We ran HISS on Rb3LuBr6 in No. 148 and found that its elastic constant C44 is 4.65 GPa, its highest zone-centre vibration of the computed cell is 166.8 cm⁻¹, its Poisson's ratio (Hill average) is 0.332, its longitudinal speed of sound in a polycrystal is 2.210 km/s, its transverse speed of sound in a polycrystal is 1.110 km/s and its elastic Debye temperature is 107.6 K.
When Ta2NbWO6 in No. 146 is calculated with MGGAC, the density of states within about 0.4 eV of the Fermi level is 0.571 states/eV per atom.
When Pb3HgSe3Te in R3m is calculated with r2SCAN+rVV10, the energy of formation is -0.47 eV per atom.
When ordered SnS0.5Te0.5 in No. 31 (in the Ge2STe lattice) is calculated with r2SCAN+rVV10, the lowest optical phonon at the zone centre (negative if imaginary) is 32.02 cm⁻¹.
When Cs2MgZnSTe2 in No. 8 is calculated with PET-OMAD-S (machine-learned potential), the volume is 34.0 Å³ per atom.
When Ba2RuTaO6 in Fm-3m is calculated with rev-vdW-DF2, the density of states within about 0.2 eV of the Fermi level is 0.374 states/eV per atom, the spin polarisation near the Fermi level is -76.77 % and the largest spin moment on one atom is 0.761 μB.
We ran r2SCAN+D3(BJ) on SiGeS3Se in P1 and found that its calculated band gap is 2.28 eV.
When A15 iron is calculated with PET-OMat-S (machine-learned potential), the volume is 11.6 Å³ per atom. Experimentally, Fe (Im-3m) has a volume of 11.76 Å³/atom (298 K, diffraction).
When FeAu3 in No. 59 (in the TaAu3 lattice) is calculated with DFT (PBEsol), the net moment is 0.81 μB per atom. In the lab, unstrained FeAu3 (alloy, Fm-3m) shows a saturation moment per atom of 0.725 μB.
We ran DFT (r2SCAN) on Hf2MoNi in No. 123 and found that its volume is 17.0 Å³ per atom.
We ran HSE12s on InSi2 in No. 166 (in the InGa2 lattice) and found that its calculated band gap is 0.00 eV.
When Sr6Ir3Zn2Cd in No. 8 is calculated with DFT (r2SCAN), the volume is 33.8 Å³ per atom.